Computed values

WMo2S6 [Cm], sheet, 1 layer / DFT-HSE06 / conduction band minimum below the vacuum level 4.02 eV
trigonal InGaP2(11-20) surface [P3m1, no. 156], 4.0 Å slab / DFT-PBEsol / ionization energy 5.69 eV
orthorhombic TiSi [Cmmm, no. 65] / WC / DOS near EF (about ±0.4 eV) 0.624 states/eV per atom
monoclinic GeSi3O8 [C2/m, no. 12], neutral Ge on the Si site (site 2 of 2), 36-atom simulation cell, with respect to the elemental phases / SevenNet-l3i5 (machine-learned potential) / formation energy E_f 3.15 eV
rhombohedral Si2CGe [R3m, no. 160], Al atom occupying a Si lattice site (next to 4 C), site fraction 1/16 / DFT-PBE / DOS near EF (about ±0.4 eV) 0.157 states/eV per atom
rhombohedral SnGe(0001) surface [R-3m, no. 166], slab thickness 7.1 Å, H-passivated / DFT-r2SCAN / ionization energy 4.73 eV
HfZrN2 [P-6m2], (11-20) surface, 4.7 Å film / DFT (LDA) / vacuum work function 3.90 eV
L12 TiPt3(111) surface [Pm-3m, no. 221], 6.8 Å slab / DFT-PBE (remark: doubtful: it includes the strain energy of another functional's geometry) / specific surface energy 1.72 J m-2
wurtzite GaAs [P63mc], (10-10) surface, 3.5 Å film / DFT-PBEsol / specific surface energy 0.51 J m-2 [measured: GaAs (zinc-blende, F-43m): surface energy 0.86 J/m² ((110) face)]
PtSSe, Cl substituting for S in a sheet, 1 in 12 / DFT-PBEsol / lattice parameter along the a axis 3.618 Å / vertical distance between the top and bottom atoms 2.763 Å / mean dopant–neighbour distance over the 3 closest atoms 2.553 Å / relative variation of the area per atom 0.215 %
tetragonal ZrTiO4(100) surface [I-4m2, no. 119], 5.9 Å slab / DFT-HSE06 / computed bandgap 4.10 eV [measured: bulk ZrTiO4 (alloy, Pbcn): band gap 3.65 eV (diffuse reflectance at room temperature)]
tetragonal Ru2Si3, Co atom occupying a Ru lattice site (6-fold site), dopant: Co, 6.25% / DFT-PBEsol / computed largest energy gap near the Fermi level 0.495 eV / computed E_LUMO − E_HOMO 0.000 eV [measured: undoped Ru2Si3 (high-temperature, P-4c2): band gap 0.44 eV (thermal gap)]
orthorhombic Al2Ga2P3As [Amm2, no. 38] / GW (G0W0 from PBE) / computed bandgap 1.98 eV
hexagonal GaTe [P63/mmc, no. 194] / PBE+D3(BJ) / lattice parameter along the a axis 4.072 Å / lattice parameter c 16.68 Å / ρ_calc 5.473 g/cm^3 / average nearest-neighbour interatomic distance 2.563 Å / average interlayer distance d 8.338 Å [measured: a = 4.06, c = 16.96 Å (GaS type); GaTe (monoclinic, C2/m): density 5.44 g/cm³]
RuCuAl4 [I422], (100) surface, 9.0 Å film / DFT-PBE / average nearest-neighbour interatomic distance 2.526 Å / slab thickness between the outermost nuclei 7.414 Å / shortest nearest-neighbor distance 2.497 Å
trigonal InAlSb2 [P3m1, no. 156] / DFT-PBE / mean atomic volume 32.9 Å^3/atom
tetragonal WMo3(110) surface [P4/mmm, no. 123], 9.0 Å slab / revPBE (remark: doubtful: it includes the strain energy of another functional's geometry) / specific surface energy 2.82 J m-2
cubic CdTe / PBE+D3(BJ) / bulk modulus B0 39 GPa [measured: bulk modulus 43.7 GPa]
orthorhombic BaSrF2Cl2 [Imma, no. 74], S atom occupying a Cl lattice site (9-fold site), site fraction 1/8 / DFT-PBE / cell spin magnetic moment 1 Bohr magnetons / maximum atom-resolved spin moment 0.498 Bohr magnetons
trigonal MgCdZn2O4(11-20) surface [P3m1, no. 156], 5.0 Å slab / DFT-PBE / conduction band minimum below the vacuum level 4.27 eV
monoclinic TaNbWSe2S4 [Cm, no. 8] / PBE+D3(BJ) (remark: doubtful: the average over energy may be far from the value at the Fermi level itself, and can even change the other way) / DOS near EF (about ±0.4 eV) 0.404 states/eV per atom
In4NP3 [R3m] / PBE0 (remark: doubtful: the run may have ended in a false, metastable or unconverged electronic or spin state) / computed bandgap 0.00 eV
trigonal SnSi4C5 [P3m1, no. 156], P atom occupying a C lattice site (site 4 of 5), site fraction 1/15 / MS2 / computed largest energy gap near the Fermi level 0.968 eV / computed E_LUMO − E_HOMO 0.000 eV
orthorhombic Hf2GaSi(100) surface [Pmn21, no. 31], 7.4 Å slab / DFT-PBEsol (remark: doubtful) / shortest nearest-neighbor distance 2.460 Å